DFT results

orthorhombic BaAuBO3 (Cmcm) | r2SCAN | net magnetic moment μ 0.00 μB/atom
monoclinic NaLaNiRhO6 (Cm) | r2SCAN (remark: the magnetic order is undecided) | net magnetic moment μ 0.00 μB/atom
Na3BaBiO5 (C2/m) | r2SCAN+rVV10 | net magnetic moment μ 0.00 μB/atom
monoclinic W9O25Cl4 (P2) | r2SCAN | net magnetic moment μ 0.00 μB/atom
orthorhombic CuCrO4 (Cmcm) | r2SCAN+rVV10 | net magnetic moment μ 0.00 μB/atom
ThO2 (Fm-3m) | HSE06 | net magnetic moment μ 0.00 μB/atom
AgAl5S8 (F-43m) | r2SCAN | net magnetic moment μ 0.00 μB/atom
orthorhombic MgCoSi (Imma) | r2SCAN | net magnetic moment μ 0.28 μB/atom
cubic La3Rh3As4 (I-43d) | r2SCAN | net magnetic moment μ 0.00 μB/atom
cubic CrSBr (F-43m) | r2SCAN+rVV10 | net magnetic moment μ 1.00 μB/atom [lab value: CrSBr (orthorhombic layered van der Waals, Pmmn): saturation moment per atom 0.9167 μB (single crystal, in a saturating field, magnetization)]
tetragonal K2MoCl6 (I4/mmm) | r2SCAN+rVV10 | net magnetic moment μ 0.00 μB/atom
monoclinic FeOsCl8 (C2/c) | r2SCAN+U+rVV10 | net magnetic moment μ 0.00 μB/atom
rhombohedral KRhBi6 (R-3) | r2SCAN | net magnetic moment μ 0.00 μB/atom
orthorhombic VFeP (Pnma) | PBE | net magnetic moment μ 0.00 μB/atom
monoclinic Ca(O2)2 (C2) | r2SCAN | net magnetic moment μ 0.00 μB/atom
Ni2SiO4 (Pnma) | r2SCAN+U (remark: the magnetic order is undecided) | net magnetic moment μ 0.29 μB/atom
orthorhombic IrTaO4 (Imma) | r2SCAN | net magnetic moment μ 0.00 μB/atom
rhombohedral MnPtRh2Se6 (R-3) | r2SCAN+rVV10 | net magnetic moment μ 0.00 μB/atom
orthorhombic KMn2O3 (Immm) | r2SCAN+U (remark: the magnetic order is undecided) | net magnetic moment μ 0.00 μB/atom
rhombohedral Cs2K2BeP2 (R-3m) | LAK | net magnetic moment μ 0.00 μB/atom
trigonal CaZnPb (P3m1) | r2SCAN | net magnetic moment μ 0.00 μB/atom
cubic PtSnTe (P213) | PBE | net magnetic moment μ 0.00 μB/atom
NaLa2TaO6 (I4/m) | r2SCAN | net magnetic moment μ 0.00 μB/atom
tetragonal CsLuTiO4 (P4/nmm) | HSE06 | net magnetic moment μ 0.00 μB/atom